Calculated properties

compound; symmetry; case; method; remark; top zone-centre optical mode [cm⁻¹]; experimental value
MgCd2Zn2O5; R3m; -; SevenNet-0+D3(BJ) (machine-learned potential); without LO-TO splitting; 574; -
Ta₂MoO₈; Cmm2; -; PET-OMat-S (machine-learned potential); without LO-TO splitting; 915; -
CaYCuZn; F4̄3m; -; HSEsol; without LO-TO splitting; 207; -
Pd5Hg; Cmmm; on the lattice of Pd5Zn; r2SCAN; without LO-TO splitting; 232; -
HgZn4Te5; I-4m2; -; HSE06; without LO-TO splitting; 195; -
BaHfAs₂O₈; C2/m; at 8 GPa; PBEsol; without LO-TO splitting; 931; -
TiPdSn; F4̄3m; on the lattice of HfPdSn; PET-MAD-S 1.6 (machine-learned potential); without LO-TO splitting; 189; -
AgAlSnS₄; I4̄; -; MACE-MPA-0 (machine-learned potential); without LO-TO splitting; 417; -
HfTiWC₂; R3m; -; PBEsol; without LO-TO splitting; 668; -
KRhSe₂; P3̄m1; -; MACE-MPA-0 (machine-learned potential); without LO-TO splitting; 208; -
scheelite-type zirconium orthosilicate; -; at 10 GPa; r2SCAN; without LO-TO splitting; 932; ZrSiO4 (I41/a) at ambient pressure: highest zone-centre phonon 887 cm⁻¹ (298 K, Raman)
InB4P5; R3m; -; r2SCAN; without LO-TO splitting; 785; -
YInN2; I41/amd; -; r2SCAN; without LO-TO splitting; 506; -
In2Ga5AlAs8; P3m1; -; PBEsol; without LO-TO splitting; 361; -
ordered ScSb₀.₂P₀.₈; Immm; -; PBEsol; without LO-TO splitting; 343; -
Pt2Al3; R-3m; -; PBEsol; without LO-TO splitting; 368; -